DFT results

At the DFT (r2SCAN) level, trigonal Li$_4$MnOCl$_4$ [P3m1] shows a largest local moment of 4.04 μB, a μ_0M_s of 0.00 T and an energetic preference for ferromagnetism over the lowest-lying alternative ordering of -115 meV per magnetic atom.

According to r2SCAN+U, triclinic MnAuF$_5$ [P$\bar{1}$] has a largest local moment of 3.85 μB, a μ_0M_s of 0.00 T, a magnitude of the spin polarization at the Fermi level of 0.0 % and an energetic preference for ferromagnetism over the lowest-lying alternative ordering of -10.3 meV per magnetic atom.

According to r2SCAN+U, monoclinic iron orthotitanate [C2/m] has a largest local moment of 3.46 μB, a μ_0M_s of 0.00 T and an energetic preference for ferromagnetism over the lowest-lying alternative ordering of -20 meV per magnetic atom. Experimentally, Fe2TiO4 (phase not stated) has an ordered moment of 4.2 μB (for Fe, 4.2 K). Experimentally, Fe2TiO4 (spinel, Fd-3m) has a saturation moment per atom of 0.0514 μB.

According to r2SCAN+rVV10, Cs8Fe2O3Te4 [P-3m1] has a largest local moment of 3.42 μB, a μ_0M_s of 0.00 T and an energetic preference for ferromagnetism over the lowest-lying alternative ordering of -397 meV per magnetic atom.

According to r2SCAN+rVV10, monoclinic KCrCl$_3$ [P2/m] has a largest local moment of 3.25 μB, a μ_0M_s of 0.00 T and an energetic preference for ferromagnetism over the lowest-lying alternative ordering of -33 meV per magnetic atom.

According to DFT (PBEsol), orthorhombic CaCuO$_2$ [Cmcm] has a largest local moment of 0.23 μB, a μ_0M_s of 0.00 T and an energetic preference for ferromagnetism over the lowest-lying alternative ordering of -4 meV per magnetic atom. In experiments on CaCuO2 (P4/mmm), the ordered moment is 0.51 μB (for Cu).

At the DFT (r2SCAN) level, tetragonal CoMn$_4$O$_4$(PO$_4$) [I$\bar{4}$m2] shows a largest local moment of 3.97 μB, a μ_0M_s of 1.23 T, a magnitude of the spin polarization at the Fermi level of 99 % and an energetic preference for ferromagnetism over the lowest-lying alternative ordering of -184 meV per magnetic atom.

At the DFT (PBE) level, orthorhombic TiNbCl$_6$ [Fdd2] shows a largest local moment of 1.08 μB, a μ_0M_s of 0.18 T and an energetic preference for ferromagnetism over the lowest-lying alternative ordering of 36 meV per magnetic atom.

According to r2SCAN+rVV10, rhombohedral EuH$_2$S$_2$ [R$\bar{3}$m] has a largest local moment of 6.88 μB, a μ_0M_s of 0.89 T and an energetic preference for ferromagnetism over the lowest-lying alternative ordering of 3 meV per magnetic atom.

According to r2SCAN+rVV10, tetragonal IrVO$_4$ [P$\bar{4}$2$_1$m] has a largest local moment of 0.41 μB, a μ_0M_s of 0.00 T, a magnitude of the spin polarization at the Fermi level of 96 % and an energetic preference for ferromagnetism over the lowest-lying alternative ordering of -33 meV per magnetic atom.

According to DFT (r2SCAN), GdGaWO6 [P21] has a largest local moment of 6.86 μB, a μ_0M_s of 0.00 T and an energetic preference for ferromagnetism over the lowest-lying alternative ordering of -1 meV per magnetic atom.

According to DFT (r2SCAN), cubic CoPtBe$_2$ [Fm$\bar{3}$m] has a largest local moment of 1.00 μB, a μ_0M_s of 0.00 T, a magnitude of the spin polarization at the Fermi level of 0.0 % and an energetic preference for ferromagnetism over the lowest-lying alternative ordering of -45 meV per magnetic atom.

According to r2SCAN+U+rVV10, VOBr2 [C2/c] has a largest local moment of 0.77 μB, a μ_0M_s of 0.12 T and an energetic preference for ferromagnetism over the lowest-lying alternative ordering of 1 meV per magnetic atom.

According to DFT (r2SCAN), hexagonal Eu$_4$Be$_3$Si$_5$ [P$\bar{6}$m2] has a largest local moment of 6.78 μB, a μ_0M_s of 1.40 T, a magnitude of the spin polarization at the Fermi level of 83 % and an energetic preference for ferromagnetism over the lowest-lying alternative ordering of 31 meV per magnetic atom.

At the DFT (r2SCAN) level, orthorhombic La$_2$MnNi$_9$ [Cmmm] shows a largest local moment of 3.59 μB, a μ_0M_s of 0.44 T, a magnitude of the spin polarization at the Fermi level of 51 % and an energetic preference for ferromagnetism over the lowest-lying alternative ordering of 23.1 meV per magnetic atom.

According to r2SCAN+U, trigonal Ba$_2$NiMoO$_6$ [P$\bar{3}$m1] has a largest local moment of 1.60 μB, a μ_0M_s of 0.00 T and an energetic preference for ferromagnetism over the lowest-lying alternative ordering of -1 meV per magnetic atom. Experiment gives Ba2NiMoO6 (Fm-3m) an ordered moment of 2.04 μB (for Ni, by neutron diffraction, on a powder).

According to r2SCAN+rVV10, NiPtCl6 [R-3] has a largest local moment of 1.54 μB, a μ_0M_s of 0.00 T and an energetic preference for ferromagnetism over the lowest-lying alternative ordering of -1 meV per magnetic atom.

At the DFT (r2SCAN) level, hexagonal UAlSi [P6$_3$/mmc] shows a largest local moment of 2.41 μB, a μ_0M_s of 0.00 T, a magnitude of the spin polarization at the Fermi level of 0.0 % and an energetic preference for ferromagnetism over the lowest-lying alternative ordering of -30 meV per magnetic atom.

At the r2SCAN+U+rVV10 level, rhombohedral Rb$_2$AgFeCl$_6$ [R$\bar{3}$m] shows a largest local moment of 4.07 μB, a μ_0M_s of 0.00 T and an energetic preference for ferromagnetism over the lowest-lying alternative ordering of -20 meV per magnetic atom.

At the DFT (r2SCAN) level, orthorhombic Sr$_2$MnPdSi [Cmcm] shows a largest local moment of 3.84 μB, a μ_0M_s of 0.00 T, a magnitude of the spin polarization at the Fermi level of 0.0 % and an energetic preference for ferromagnetism over the lowest-lying alternative ordering of -228 meV per magnetic atom.

According to DFT (r2SCAN), Mn3Cu3SiAs2 [P-62m] has a largest local moment of 3.87 μB, a μ_0M_s of 0.00 T, a magnitude of the spin polarization at the Fermi level of 0.0 % and an energetic preference for ferromagnetism over the lowest-lying alternative ordering of -157 meV per magnetic atom.

According to DFT (r2SCAN), Heusler Ru$_2$MnGa has a largest local moment of 3.02 μB, a μ_0M_s of 0.00 T, a magnitude of the spin polarization at the Fermi level of 0.0 % and an energetic preference for ferromagnetism over the lowest-lying alternative ordering of -46 meV per magnetic atom.

According to DFT (PBE), cubic barium magnesium rhenium oxide [Fm$\bar{3}$m] has a largest local moment of 0.42 μB, a μ_0M_s of 0.08 T, a magnitude of the spin polarization at the Fermi level of 81 % and an energetic preference for ferromagnetism over the lowest-lying alternative ordering of 3 meV per magnetic atom. When it is measured, the saturation moment per atom is 0.0307 μB (2 K, magnetometry at 7 T along the easy [110] axis).

At the DFT (r2SCAN) level, Mn2Ge [I4/mmm] shows a largest local moment of 3.78 μB, a μ_0M_s of 0.72 T, a magnitude of the spin polarization at the Fermi level of 5 % and an energetic preference for ferromagnetism over the lowest-lying alternative ordering of -43.3 meV per magnetic atom.